First-principles data

Calculations on Na2BeSiO4 (Cm, no. 8) with r2SCAN meta-GGA yield a density ρ of 2.81 g/cm3 and a cohesive energy of 5.37 eV per atom. With r2SCAN meta-GGA, we obtain for shandite Co3InSnS2 an electronic part of the relative permittivity (ε_el) of 30.33. Calculations on Zn2InTe2Cl3 (C2, no. 5) with r2SCAN meta-GGA yield a total magnetic moment per atom of 0.00 μ_B/atom. Calculations on CuBO2 (R-3m, no. 166) with r2SCAN meta-GGA yield a density ρ of 5.88 g/cm3, a signed distance to the hull of all other phases (positive above) of 710 meV per atom and a cohesive energy of 5.06 eV per atom. Calculations on LiTaF6 (R-3, no. 148) with HSE06 hybrid DFT yield a calculated E_g (direct) of 8.71 eV. With r2SCAN+rVV10, we obtain for Cs3PdClF4 (Cmcm, no. 63) a cell volume per atom of 27.3 Å³ per atom. With r2SCAN+rVV10, we obtain for LaYAs4 (Cc, no. 9) a density ρ of 6.19 g/cm3, a signed distance to the hull of all other phases (positive above) of 57 meV per atom and a cohesive energy of 4.65 eV per atom. Calculations on LiBeBO3 (P6_3/m, no. 176) with r2SCAN meta-GGA yield a calculated E_g (direct) of 6.03 eV. Calculations on RbBF4 (P2_13, no. 198) (nonmagnetic calculation) with r2SCAN meta-GGA yield a ΔE_f of -3.22 eV per atom. When RbBF4 (Pnma) is measured, the formation enthalpy is -1880 kJ/mol. Calculations on TlScTe2 (R-3m, no. 166) (temperature: 600, bands: hse06, carriers: electrons, doping: 19) with r2SCAN's bands fitted to HSE06's (with spin-orbit coupling) yield a HSE06+SOC band gap of the bands used of 0.36 eV. Calculations on ScN6 (P63/m) with r2SCAN, for the best-conducting or the mean polarisation (remark: above a zero of ε1 at 0.41 eV that is too damped to count) yield a lowest plasmon resonance energy (max-conductivity or avg. polarization) of 3.60 eV. With r2SCAN meta-GGA, we obtain for YCdSn (I4/mmm) a cell volume per atom of 25.4 Å³ per atom. With HSE06 hybrid DFT, we obtain for CuAu-type CuGaS2 (nonmagnetic calculation) a ΔE_f of -0.72 eV per atom. Calculations on Pb2(BO3)F (P1, no. 1) with r2SCAN meta-GGA yield a density ρ of 7.44 g/cm3 and a cohesive energy of 5.04 eV per atom. With Boltzmann equation in PET-MAD, on a structure that the potential relaxed and DFT didn't, we obtain for NaYGe (F-43m, no. 216) (temperature: 300, grain: 50) a directionally averaged lattice contribution to the thermal conductivity at room temperature (MLFF + BTE) of 10.59 W/(m·K), a κ_ph at room temperature along the most thermally conductive direction, from the BTE using a machine learning potential (MLP) of 10.59 W/(m·K), a smallest eigenvalue of κ_lat (ML potential, phonon BTE, T = 300 K) of 10.59 W/(m·K), a ratio of maximum to minimum directional lattice thermal conductivity at room temperature from the Boltzmann transport equation with a machine learning interatomic potential of 1.00, a mean phonon thermal conductivity κ_ph at room temperature for isotopically pure material (Boltzmann transport, machine-learned force field) of 10.96 W/(m·K) and an average phonon broadening relative to mode frequency at room temperature from the BTE with a machine-learning force field of 0.8 %. Calculations on YBr4O(ClO2) (P-1) with r2SCAN+rVV10 yield a ΔE_f of -0.97 eV per atom. With DFT (PBEsol), we obtain for Li2HgSn (Fm-3m, no. 225) a logarithmic average phonon frequency ω_log of 6.1 meV, a clean-limit London penetration depth of 35 nm, an intrinsic coherence length ξ_0 of 233 nm, a spread of SC gap Δ(k) over the FS of 38 % and a λ⟨ω²⟩ of 171 meV². With DFT (PBEsol), we obtain for Ca2NiRhH5 (P4/mmm, no. 123) a density ρ of 4.60 g/cm3 and a DOS(E_F) of 0.21 per eV per atom. Calculations on SiS2 (P2_1/c, no. 14) with HSE06 hybrid DFT yield a calculated E_g (direct) of 4.29 eV. With r2SCAN+rVV10, we obtain for CaRuSn (P4/nmm, no. 129) a density ρ of 6.15 g/cm3, a signed distance to the hull of all other phases (positive above) of 69 meV per atom, a cohesive energy of 4.57 eV per atom and a DOS(E_F) of 0.32 per eV per atom. Calculations on rock-salt NbC (Fm-3m) with DFT (PBEsol) yield a logarithmic average phonon frequency ω_log of 28.8 meV, a clean-limit London penetration depth of 35 nm, an intrinsic coherence length ξ_0 of 54 nm, a spread of SC gap Δ(k) over the FS of 28 % and a λ⟨ω²⟩ of 1312 meV². Calculations on CsIn3 (P6_3/mmc, no. 194) with r2SCAN+rVV10 yield a cell volume per atom of 39.5 Å³ per atom. Experiment gives CsIn3 (I-4m2) a volume of 34.77 Å³/atom (diffraction). Calculations on CaIn2Te (P4/mmm, no. 123) (wavelength: 633, thickness: 10) with PBEsol, from the optical spectrum yield an ω_p,intra of 5.01 eV. Calculations on Ca3RhPt2Cd3 (P-62m, no. 189) with phonons alone in r2SCAN, at 300 K yield a r2SCAN electron mean free path at room temperature of 18.1 nm.